Calculated properties

* LuNbO₄ (lutetium niobium oxide) [P-4m2], at 10 GPa: GGA-PBEsol lattice constant a 3.483 Å, density 8.878 g/cm³, mean distance to the nearest neighbour 2.052 Å, shortest distance from Nb to its first shell of neighbours 1.999 Å, longest distance from Nb to its first shell of neighbours 1.999 Å, change in volume -4.617 %
* SrCaSn2O6 [Fm-3m]: revTPSS volume 13 Å³ per atom
* NaBa₆Sc intermetallic [P-6m2]: PET-MAD-S 1.6 (machine-learned potential) energy of formation 0.2 eV per atom
* cubic Ag₂O: r²SCAN (remark: doubtful: the cell is unstable against strain in DFT) elastic constant C11 84.19 GPa, elastic constant C12 82.86 GPa, elastic constant C44 -0.85 GPa
* Re3SnS4Se4 [Pmm2]: PBE+D3(BJ) density 7.859 g/cm³, mean distance to the nearest neighbour 2.449 Å, lattice constant a 3.159 Å, lattice constant b 12.11 Å, lattice constant c 6.195 Å, mean distance from the Re site to its 6 nearest neighbours 2.460 Å
* Na₂CsS₃ (sodium cesium sulfide) [Amm2]: GGA-PBE density 2.455 g/cm³, mean distance to the nearest neighbour 2.594 Å, lattice constant a 5.801 Å, lattice constant b 14.44 Å, lattice constant c 8.883 Å, mean distance from the Cs site to its 6 nearest neighbours 3.450 Å
* WMo3S8 [Imm2], +2% biaxial strain in the (010) plane, other dimensions held: PBE+D3(BJ) calculated band gap 0.7 eV
* wurtzite SnC, wurtzite starting geometry: HSE03 calculated band gap 1.6 eV
* TiCo intermetallic [R-3m]: GGA-PBE density of states within about 0.2 eV of the Fermi level 1.068 states/eV per atom, mean Fermi velocity 3.584 10⁵ m/s, energy relative to the P-6m2 structure -53.87 meV/atom
* WRe₃O₁₂ (tungsten rhenium oxide) [Pmm2]: vdW-DF energy of formation -1.8 eV per atom
* CdZn4SeTe4 [R-3m]: GGA-PBEsol volume 23 Å³ per atom
* HfZrSnSiSe₈ [Pmmm]: GGA-PBEsol volume 25 Å³ per atom
* MgCdSn₂O₆ (magnesium cadmium tin oxide) [R3]: HSE06@PBE calculated band gap 3.4 eV
* zincblende CdTe [F-43m]: AM05 volume 35 Å³ per atom [measured: volume = 34.01 Å³/atom (diffraction)]
* alpha-GeTe [R3m]: WC bulk modulus 55 GPa [measured: bulk modulus = 36.7 GPa (resonant ultrasound spectroscopy at room temperature)]
* NbAs [I41md], -1% biaxial strain in the (110) plane: SCAN volume 17 Å³ per atom [measured: unstrained NbAs (I41md): volume = 17.39 Å³/atom (diffraction)]
* BiSb₅Te₆ [P3m1]: PBE+D3(BJ) volume 32 Å³ per atom
* Ta2Nb2VN5 [C2/m], at 6 GPa: GGA-PBEsol lattice constant a 10.10 Å, lattice constant b 3.030 Å, lattice constant c 7.478 Å, density 11.12 g/cm³, mean distance to the nearest neighbour 2.115 Å, shortest distance from Ta to its first shell of neighbours 2.098 Å
* HfTi₂VS₈ (hafnium titanium vanadium sulfide) [Pmmm], (100) in-plane biaxial strain of +1%: GGA-PBE largest spin moment on one atom 0.902 μB, energy relative to the unstrained cell 1.091 meV/atom, mean in-plane stress, positive in tension 1.124 GPa
* VMo₃Te₂S₆ [Pm], +1.6% axial strain in the [100] direction: LDA volume 19 Å³ per atom
* ReO3-type WO₃: HSE06 calculated band gap 1.6 eV [measured: WO3 (P21/c): band gap = 2.8 eV (n-type)]
* Ti₄GeSi₇ [C2], -3.6% axial strain in the [010] direction: GGA-PBEsol density of states within about 0.4 eV of the Fermi level 0.352 states/eV per atom, energy relative to the unstrained cell 20.69 meV/atom, uniaxial stress, positive in tension -13.58 GPa
* Cu₄Zn₄AsP₃ [P-43m], (001) in-plane biaxial strain of +1.5%: LDA density of states within about 0.4 eV of the Fermi level 0.094 states/eV per atom, mean in-plane stress, positive in tension 1.242 GPa
* WTe3O12 [Pmm2]: rev-vdW-DF2 density 6.588 g/cm³, mean distance to the nearest neighbour 1.887 Å, lattice constant a 3.781 Å, lattice constant b 3.863 Å, lattice constant c 13.09 Å, mean distance from the Te site to its 5 nearest neighbours 1.959 Å
* PdNiAl₄ intermetallic [P4/mmm]: GGA-PBE density 4.574 g/cm³, mean distance to the nearest neighbour 2.501 Å, lattice constant a 4.199 Å, lattice constant c 5.622 Å, mean distance from the Ni site to its 8 nearest neighbours 2.488 Å
* MgZnNI [R3m]: r2SCAN+SOC volume 17 Å³ per atom
* PtInAl₂ intermetallic [P-3m1]: PET-OMAD-S (machine-learned potential) lowest optical phonon at the zone centre (negative if imaginary) 45.37 cm⁻¹
* wurtzite SiGe [P63mc], +3% biaxial strain in the (0001) plane, other dimensions held: GFN1-xTB (tight binding) lowest optical phonon at the zone centre (negative if imaginary) 66.53 cm⁻¹
* Sn4STe7 [P3m1]: MACE-MPA-0 (machine-learned potential) (remark: doubtful: it includes the strain energy of another functional's geometry) energy of formation -0.1 eV per atom
* YSc₂N₃ (yttrium scandium nitride) [Cmcm]: PET-OMat-S (machine-learned potential) lowest optical phonon at the zone centre (negative if imaginary) 133.2 cm⁻¹
* YGa₃N₄ (yttrium gallium nitride) [Pmmm]: MS2 (remark: doubtful) density of states within about 0.2 eV of the Fermi level 0.042 states/eV per atom
* Zn₂STe [P3m1], -2.25% axial strain in the [1-100] direction: GGA-PBEsol energy relative to the unstrained cell 3.230 meV/atom, uniaxial stress, positive in tension -1.671 GPa